compound & symmetry & expt. & theory & average volume per atom [Å^3/atom] \\
\hline
half-Heusler TiPtSn & - & volume = 19.48 Å³/atom (diffraction) & DFT (PBEsol) & 19 \\
tetragonal RbPb$_2$Br$_5$ & #140 & volume = 32.05 Å³/atom (diffraction) & BEEF-vdW & 36 \\
thenardite (Na2SO4) & Fddd & volume = 12.67 Å³/atom (diffraction) & DFT (LDA) & 12 \\
monoclinic dirubidium carbonate & #14 & volume = 17.98 Å³/atom (diffraction) & DFT (PBEsol) & 18 \\
rhombohedral thallium bismuth ditelluride & #166 & - & r²SCAN0 & 35 \\
A-type dipraseodymium trioxide & - & Pr2O3 (P321): volume = 15.40 Å³/atom (diffraction) & DFT (PBEsol) & 16 \\
alpha′-NaV$_2$O$_5$ & - & volume = 12.25 Å³/atom (295 K, diffraction) & HSE06+D3 & 12 \\
RuB2-type osmium diboride & - & volume = 9.18 Å³/atom (diffraction) & rev-vdW-DF2 & 9 \\